How well do first-principles methods describe alpha-Pd3Mg (I4/mmm)?

Lattice constant c: calculated: PBE 15.87 Å; r2SCAN 15.76 Å | expt.: 15.653 Å (powder X-ray diffraction)
Lattice constant a: calculated: r2SCAN 3.926 Å; PBE 3.967 Å | expt.: 3.923 Å (powder X-ray diffraction)